First-principles data

Within SevenNet-0 (machine-learned potential), ilmenite-type MnNiO3 is found to have a G_VRH of 61.40 GPa, a Hill-averaged Young's modulus of 161.6 GPa, a C11 of 234.1 GPa, a C12 of 114.4 GPa, a C13 of 101.1 GPa and a C33 of 218.6 GPa.
Within PBE, trigonal InAlN2 in P3m1 (remark: doubtful) is found to have an average electronic part of the relative permittivity of 6.471 and a long-wavelength refractive index n∞ averaged over polarisation directions of 2.544.
Within PBEsol, pyrite-type CdS2 in Pa-3 (+3% uniaxial strain along [111]) (remark: without LO-TO splitting) is found to have a highest-frequency Γ mode without LO–TO splitting of 486 cm⁻¹.
Within MS2, ScAlO3 in I4/mcm (at 8 GPa) is found to have a calculated direct band gap of 3.105 eV.
Within PET-OMat-S (machine-learned potential), a 2D sheet of WNbS2Te2 is found to have an E_f of -0.58 eV/atom.
monoclinic Ge3Si in P21/m was studied in PET-OMAD-S (machine-learned potential), where its E_f equals 0.01 eV/atom.
In3GaAs4 in P-43m was studied in PBE, where its E_f equals -0.26 eV/atom.
tetragonal MgSnO3 in I4/mcm was studied in PBE, where its calculated direct band gap equals 1.691 eV.
Within PBE, orthorhombic SnGeS2 in Pmn21 (remark: doubtful: it includes the strain energy of another functional's geometry) is found to have an E_f of -0.35 eV/atom.
orthorhombic Ca2Cr2O5 in Pbam (under biaxial strain of +1% in the (001) plane) was studied in r²SCAN (remark: not the ground state), where its volume per atom equals 11.8 Å³/atom.
In experiments on InN (P63mc), the volume is 15.39 Å³/atom (diffraction). wurtzite InN in P63mc was studied in r²SCAN, where its volume per atom equals 15.6 Å³/atom.
monoclinic Mg3Sc2N4 in C2/c was studied in PET-OMat-S (machine-learned potential), where its volume per atom equals 12.7 Å³/atom.
Within PBE, rhombohedral RuNi in R-3m (under biaxial strain of +0.8% in the (0001) plane) is found to have a density of states N(E) averaged over approximately EF ± 0.2 eV of 1.416 states/eV per atom, a mean Fermi speed of 3.551 10⁵ m/s, an E(ε) − E(0) of 2.489 meV per atom and a mean biaxial stress (tension positive) of 4.223 GPa.
In the lab, unstrained GaP (F-43m) shows a hole mass of 0.6 m_e (weighted average). Within LDA, cubic GaP (under biaxial strain of -1% in the (110) plane) is found to have an orientationally averaged effective hole mass (harmonic average) of 0.204 m_0, an E(ε) − E(0) of 2.436 meV per atom and a mean biaxial stress (tension positive) of -2.002 GPa.
Sn2GeSi in P-4m2 (+1% biaxial strain in the (001) plane) was studied in r²SCAN+rVV10, where its E(ε) − E(0) equals 1.770 meV per atom and its mean biaxial stress (tension positive) equals 1.014 GPa.
hexagonal Ta2NbN3 in P-6 (under biaxial strain of +0.5% in the (10-10) plane) was studied in PBEsol, where its unit-cell edge length c equals 2.910 Å, its crystal density equals 12.15 g/cm3, its average nearest-neighbour interatomic distance equals 2.076 Å, its minimum first-shell coordination distance d_min of N equals 2.032 Å, its maximum first-shell N–neighbour separation r_max equals 2.174 Å and its strain component in the direction normal to (10-10) equals -0.362 %.
Within r²SCAN, hexagonal Y2OTe2 in P-6m2 (uniaxially strained by +1% along [0001]) is found to have a mean strain normal to the load axis of -0.119 %.
Within PET-OMAD-S (machine-learned potential), tetragonal RbRu4O8 in I4/m (under biaxial strain of +1.2% in the (001) plane) is found to have a volume per atom of 12.2 Å³/atom.
Within PBE, a sheet of Hf2Zr2Se3S5 (+1.5% biaxial strain in its plane) is found to have an average nearest-neighbour interatomic distance of 2.599 Å, a thickness between the outermost atoms of 3.211 Å, a minimum first-shell coordination distance d_min of Hf of 2.558 Å and a maximum first-shell Hf–neighbour separation r_max of 2.707 Å.
RuMo2Pd in P4/mmm was studied in PBEsol, where its density of states N(E) averaged over approximately EF ± 0.4 eV equals 1.015 states/eV per atom.
Within LDA, hexagonal Sc3NSe3 in P-62m is found to have a calculated energy gap of 0.00 eV.
Within LDA, triclinic Si3GeAs4SeO in P1 is found to have an effective mass of electrons of 0.54 m_0.
Within SevenNet-0+D3(BJ) (machine-learned potential), rhombohedral InSb3Se2Te4 in R3m is found to have a volume per atom of 29.2 Å³/atom.
trigonal GaAl2N3 in P3m1 was studied in PBE+D3(BJ), where its effective mass of electrons equals 0.25 m_0.
Within PBE, Ca2ZrTiO6 in Fm-3m (remark: doubtful: it includes the strain energy of another functional's geometry) is found to have a total energy with respect to the P4/mmm structure of -16.15 meV per atom.
Within rev-vdW-DF2, orthorhombic GaBNSb in Pmm2 (1.5 GPa) is found to have a volume per atom of 16.3 Å³/atom.
Within PBE, rhombohedral FeHfO3 in R-3 is found to have a volume per atom of 11.9 Å³/atom.
Within PET-MAD-S 1.6 (machine-learned potential), MgCu2 in Fd-3m (remark: without LO-TO splitting) is found to have a highest-frequency Γ mode without LO–TO splitting of 306 cm⁻¹.
orthorhombic TiHf2O6 in C222 was studied in PBEsol, where its B0 equals 75 GPa.
Within r²SCAN, L12 PtAu3 (remark: doubtful) is found to have a density of states N(E) averaged over approximately EF ± 0.2 eV of 0.370 states/eV per atom.
Within PBE+D3, trigonal Cd6S2Se3Te in P31m (uniaxial [0001] strain of +2.4%, laterally clamped) is found to have a calculated energy gap of 0.71 eV.
Within r²SCAN, orthorhombic GdScO3 is found to have a net magnetization of 1.40 μB/atom.